According to LDA, Pd4AuCuSn4 in Pm has a density of states within about 0.2 eV of the Fermi energy of 0.361 states/eV per atom.
According to optB88-vdW, ordered InP0.5As0.5 in #115 (remark: without LO-TO splitting) has a highest optical phonon frequency at Γ of 301 cm^-1.
According to r²SCAN, Ga3B3As4Sb2 in #156 has an a-axis length of 3.812 Å, a cell length c of 18.94 Å, a crystal density of 5.466 g cm⁻³, a mean nearest-neighbor separation of 2.286 Å, a min. Sb–1NN distance of 2.279 Å and a d_max from Sb to its first coordination shell of 2.501 Å.
At the MACE-MPA-0 (machine-learned potential) level, CSi3 in #115 (remark: doubtful: it relaxed to a cell whose proportions differ from the given one's by over 8%) shows a c44 of 60.23 GPa, an isotropic Poisson ratio (VRH) of 0.309, an empirically estimated Vickers hardness of 7.309 GPa, a polycrystalline longitudinal sound velocity of 7.946 km/s, a speed of sound (shear waves, polycrystal) of 4.181 km/s and a θD from elastic constants of 571.7 K.
According to r²SCAN, Sc4C2SbAs in #187 ((11-20) biaxial strain, ε = +0.5%) has a volume per atom of 17 A^3/atom.
At the HSE06 level, AuCuBi2O2Se2 in P-4m2 shows a calculated lowest direct band-gap energy E_dir of 1.078 eV and a hole effective mass (harmonic mean over directions) of 0.395 m_0.
According to r²SCAN, Li2LuMnSe4 in P2/m has a ⟨dNN⟩ (Lu site, 6-fold coordination) of 2.771 Å.
At the PBEsol level, strontium nitride chloride in #227 shows a volume per atom of 22 A^3/atom. As measured, Sr2NCl (R-3m) has a volume of 22.81 Å³/atom (diffraction).
According to vdW-DF3-opt2, ThSi2-type YSi2 in I41/amd (+1% biaxial strain in the (110) plane, other dimensions held) has a density of states within about 0.2 eV of the Fermi energy of 0.374 states/eV per atom, a total energy per atom referenced to zero strain of 2.377 meV atom⁻¹ and an average in-plane stress (σxx + σyy)/2 (tensile > 0) of 2.037 GPa.
According to HSE06, CaAgTe2 in #123 (remark: doubtful: it includes the strain energy of another functional's geometry) has a formation energy per atom of -0.8 eV atom⁻¹.
At the PBEsol level, BaCaTi2O6 in Pmm2 (on the lattice of BaSrTi2O6) shows a wavenumber of the lowest-lying optical phonon at the Brillouin zone centre (negative if imaginary) of -72.38 cm^-1.
At the AM05 level, Pb3Cd2S4Se in R3m shows a calculated lowest direct band-gap energy E_dir of 0.595 eV.
At the rVV10 level, C12H12I4CuN2 in P-1 (remark: doubtful: a missing or small moment may come from starting with too little spin, or none) shows a density of states within about 0.4 eV of the Fermi energy of 0.119 states/eV per atom.
According to PBEsol, SnSbSe2 in P21/m has a density of states within about 0.2 eV of the Fermi energy of 0.172 states/eV per atom.
According to HSE06, NaBaTiBiO6 in #216 ((001) biaxial strain, ε = -1%) has a volume per atom of 13 A^3/atom.
According to PBEsol, Ni3In2Bi in P-6m2 has a density of states within about 0.4 eV of the Fermi energy of 0.513 states/eV per atom.